First-principles data

rhombohedral Cs2Cu7Se6 in R32 | r²SCAN | atomic volume: 21.9 A^3/atom
trigonal CuSbI in P-3m1 | r2SCAN+D4 | theoretical density: 5.75 g/cm³ | energy relative to the most stable decomposition products: 74 meV per atom
monoclinic Pr2Co2Si2I in P2_1/m | r²SCAN (remark: 4f moments left out; the magnetic order is undecided) | magnetic moment per atom: 0.00 μB per atom
cubic sodium hydride in Fm-3m | r²SCAN | atomic volume: 13.8 A^3/atom; vs measured: volume 14.53 Å³/atom (diffraction)